Computed values

crystal  symmetry  case  functional  remark  result  experiment
Li2NbSe2  P-4m2, no. 115  P-4m2 order with 33% unlike pairs  rev-vdW-DF2  -  calculated E_gap 0.00 eV  -
ordered TiSi0.875Ge0.125  P2/m, no. 10  +2.4% uniaxial strain along [100]  PET-OMAD-S (machine-learned potential)  doubtful  strain energy per atom 1.321 meV per atom; uniaxial tensile stress (negative in compression) 1.126 GPa  -
SiGe  I-4m2  -  DFT (PBEsol)  -  V/N 16.6 Å3/atom  -
Sr3CdFe2O6  C2/m  -  DFT (PBE)  -  net magnetic moment μ 0.55 Bohr magnetons per atom  -
ordered W0.5Mo0.5S0.75Te1.25  Pm, no. 6  +1.5% uniaxial strain along [100]  PET-MAD-S 1.6+D3(BJ) (machine-learned potential)  -  V/N 23.3 Å3/atom  -
ordered Zr0.25Ti0.75Si0.5Ge0.5  Pm, no. 6  -0.5% biaxial strain in the (001) plane  DFT (r2SCAN)  -  calculated E_gap 0.00 eV  -
K2TaBiO6  Fm-3m, no. 225  on the lattice of K2TaNbO6  DFT (PBEsol)  -  static relative permittivity 22.1  -
ordered Ga0.8Al0.2As  Imm2, no. 44  +1.5% uniaxial strain along [010]  DFT (PBEsol)  -  calculated lowest direct band-gap energy E_dir 0.568 eV  Ga0.8Al0.2As (alloy, F-43m): band gap = 1.7 eV (film, host layers of quantum well solar cell)
AlBAs2  Amm2  -  PBE+D3(BJ)  -  electronic density of states near the Fermi level (within about 0.4 eV) 0.110 states/eV per atom  -
CoNiTe2  P-3m1, no. 164  +2% uniaxial strain along [0001]  DFT (PBE)  -  V/N 18.2 Å3/atom  -
Bi2NbTe3  P-3m1, no. 164  on the lattice of Bi2SbTe3  DFT (PBEsol)  doubtful  electronic density of states near the Fermi level (within about 0.2 eV) 1.221 states/eV per atom  -
ordered Cd0.5Zn0.5Se  P-4m2, no. 115  -  DFT (PBEsol)  -  calculated lowest direct band-gap energy E_dir 0.727 eV  Cd0.5Zn0.5Se (alloy, F-43m): band gap = 2.1 eV (experimental value quoted from Adachi's 2009 compilation)
ordered Mg0.5Zn0.5O  P3m1, no. 156  -2.4% uniaxial strain along [11-20], other dimensions held  revPBE  -  calculated lowest direct band-gap energy E_dir 1.814 eV  Mg0.5Zn0.5O (alloy, P63mc): band gap = 4.5 eV (film)
SrRuO3  C2/m, no. 12  -  DFT (PBE)  -  lattice constant a 9.720 angstrom; unit cell dimension b 5.612 angstrom; lattice parameter c 7.896 angstrom; calculated density 5.981 g/cm³; average nearest-neighbour interatomic distance 2.150 angstrom; β (conventional cell) 113.7 °  SrRuO3 (orthorhombic, Pnma): density = 6.484 g/cm³
PbTiO2S  Pmm2  -  DFT (PBEsol)  -  formation energy from the elements -1.83 eV atom⁻¹  -
SbCrO3  P4mm, no. 99  at 6 GPa  DFT (PBEsol)  -  V/N 11.1 Å3/atom  -
TaW2  Fmmm, no. 69  -2.4% biaxial strain in the (001) plane  DFT (PBE)  -  lowest q = 0 optical phonon frequency ν_opt (minus sign if imaginary) 108.9 cm⁻¹  -
SnSi4C5  Cm  -1% uniaxial strain along [010]  GFN1-xTB (tight binding)  -  electron effective mass m* 0.42 m0  -
ordered AlP0.75As0.25  Amm2, no. 38  -1% biaxial strain in the (001) plane  GLLB-SC  -  directional harmonic mean hole mass ⟨1/mh*⟩⁻¹ 0.355 m0  -
AuBr  P4_2/ncm, no. 138  -  DFT-LDA  -  directional harmonic mean hole mass ⟨1/mh*⟩⁻¹ 0.651 m0  -
simple cubic Sn  -  at 4 GPa  SCAN  -  V/N 26.7 Å3/atom  Sn (I41/amd) at ambient pressure: volume = 27.06 Å³/atom (298 K, diffraction)
ordered Hg0.75Zn0.25S0.25Se0.75  R3m, no. 160  -  DFT (PBE)  -  lowest q = 0 optical phonon frequency ν_opt (minus sign if imaginary) 18.94 cm⁻¹  -
rock salt InN  Fm-3m, no. 225  -  DFT (PBEsol)  -  longitudinal acoustic velocity (polycrystalline average) 6.141 km s⁻¹; transverse wave speed cT in a polycrystalline solid 3.516 km s⁻¹; elastic Debye temperature θD 501.2 K  InN (P63mc): Debye temperature = 660 K (calorimetric, fit over narrow temperature range, heat capacity Debye fit)
InAl2N3  Cc, no. 9  -2.25% biaxial strain in the (001) plane, other dimensions held  HSE06@PBE  -  calculated lowest direct band-gap energy E_dir 3.569 eV  -
Cd3Ga2SnO8  Cm, no. 8  +1% biaxial strain in the (100) plane  DFT (PBE)  -  V/N 13.5 Å3/atom  -
YScGaN3  P3m1, no. 156  on the lattice of YScInN3  DFT (r2SCAN)  -  electron effective mass m* 0.43 m0  -
AlNbO2Se2  Cmmm, no. 65  -  TPSS  -  electronic density of states near the Fermi level (within about 0.2 eV) 0.380 states/eV per atom  -
TiMo  Pm-3m, no. 221  -  DFT (PBEsol)  -  V/N 15.3 Å3/atom  -
GeS  F-43m, no. 216  -  DFT (PBE)  doubtful: it includes the strain energy of another functional's geometry  formation energy from the elements 0.03 eV atom⁻¹  GeS (Pnma): formation enthalpy = -69 kJ/mol (298 K)
alpha-MoSi2  I4/mmm  +1.6% uniaxial strain along [110]  DFT (PBE)  -  avg. transverse strain εT -0.202 %  -
GeBiInTe4  P2, no. 3  -  DFT (PBE)  -  average distance from the In site to its 6 nearest neighbors 3.269 angstrom  -
Mn2FeNi3  Pmmm  -  vdW-DF-cx  doubtful: it includes the strain energy of another functional's geometry  formation energy from the elements 0.02 eV atom⁻¹  -